Task: estimate the GW (G₀W₀@PBEsol) result for BN (Fmm2) (-1% biaxial strain in the (010) plane).
Answer: theoretical band gap 5.1 eV
Measurements on unstrained BN (phase not stated) find a band gap of 6.4 eV (300 K, indirect).

Q: What does LAK give for ScAlN2 (R3m) (+1.6% uniaxial deformation along [1-100])?
A: The theoretical band gap is 3.6 eV.

Task: estimate the PBE result for MgSe (Cmc21).
Answer: theoretical band gap 2.6 eV
Measurements on MgSe (zinc blende, F-43m) find a band gap of 4.05 eV (300 K).

Task: estimate the PBE0@PBE result for spinel magnesium thioaluminate.
Answer: theoretical band gap 4.2 eV
In the lab, MgAl2S4 (Pnma) shows a band gap of 4.14 eV (single crystal, 300 K, optical energy gap).

Q: What does PBE0@PBE give for cubic sodium sulphide (under biaxial strain of +1.5% in the (110) plane)?
A: The theoretical band gap is 4.1 eV.

Task: estimate the r²SCAN result for antifluorite potassium telluride (under biaxial strain of +1% in the (001) plane).
Answer: theoretical band gap 2.5 eV

Task: estimate the PBEsol+U result for MgTiS3 (R-3).
Answer: theoretical band gap 1.1 eV

Q: What does HSE06@PBE give for wurtzite zinc(II) oxide?
A: The theoretical band gap is 2.6 eV.
In the lab, it shows a band gap of 3.2 eV (300 K).

Q: What does GW (G₀W₀@PBE) give for InGaN2 (P-4m2)?
A: The theoretical band gap is 0.9 eV.
Measurements on In0.5Ga0.5N (alloy, wurtzite, P63mc) find a band gap of 1.75 eV (film, 295 K, optical absorption).

Task: estimate the PBE+SOC result for zinc-blende cadmium selenide (F-43m) (at 1.5 GPa).
Answer: theoretical band gap 0.5 eV
When CdSe (sphalerite, F-43m) at ambient pressure is measured, the band gap is 1.7 eV (300 K, direct).

Q: What does PBE give for MgAu (P4/nmm) (on the lattice of TiAu)?
A: The theoretical band gap is 0.0 eV.

Task: estimate the r²SCAN result for L12 ZrIr3 (Pm-3m) (+3% biaxial strain in the (001) plane).
Answer: theoretical band gap 0.0 eV

Task: estimate the PBEsol result for O3-NaScO2 (at 8 GPa).
Answer: theoretical band gap 4.1 eV

Q: What does HSE06 give for β-silicon carbide (under uniaxial strain of -3% in the [001] direction, other dimensions fixed)?
A: The theoretical band gap is 2.0 eV.
In experiments on unstrained SiC (F-43m), the band gap is 2.3 eV.

Task: estimate the vdW-DF-cx result for ScPb3S4 (Pm-3m).
Answer: theoretical band gap 0.0 eV

Q: What does HSE06@PBE give for Ca3Sb2 (calcium antimonide) (P-3m1)?
A: The theoretical band gap is 1.1 eV.

Q: What does r²SCAN give for Zr2TiC3 (P-3m1)?
A: The theoretical band gap is 0.0 eV.

Task: estimate the AM05 result for In2AlN3 (P3m1).
Answer: theoretical band gap 0.4 eV

Task: estimate the PBEsol result for lonsdaleite (carbon) (P63/mmc).
Answer: theoretical band gap 3.0 eV
In the lab, C (phase not stated) shows a band gap of 5.5 eV (293 K, insulating carbon).

Q: What does HSE06 give for GaAl2P2As (P3m1) (constrained to the InAl2P2As lattice)?
A: The theoretical band gap is 2.0 eV.

Q: What does PBE give for NbTiN2 (P-6m2)?
A: The theoretical band gap is 0.0 eV.

Q: What does r²SCAN+rVV10 give for wurtzite indium(III) nitride (-0.5% uniaxial deformation along [0001]) (remark: doubtful: so small a gap may close between the k-points)?
A: The theoretical band gap is 0.1 eV.
Experiment gives unstrained InN (wurtzite, P63mc) a band gap of 0.69 eV (298 K).

Q: What does PBEsol give for Zn2SSe (P-4m2) (-3% biaxial strain in the (001) plane)?
A: The theoretical band gap is 1.5 eV.

Task: estimate the B3LYP result for ZnS (zinc sulphide) (F-43m) (constrained to the ZnSe lattice).
Answer: theoretical band gap 2.9 eV
In experiments on unstrained ZnS (zinc blende, F-43m), the band gap is 3.7 eV.